Calculated properties

Compound & Space group & Method & Result & experiment \\
\hline
hexagonal gadolinium chloride & - & DFT (PBE) & V/N 25.2 Å³/atom & volume = 24.09 Å³/atom (diffraction) \\
cubic AlIr$_{2}$Zr$_{3}$ & Fd$\bar{3}$m & r2SCAN meta-GGA & formation enthalpy -0.90 eV atom⁻¹ & - \\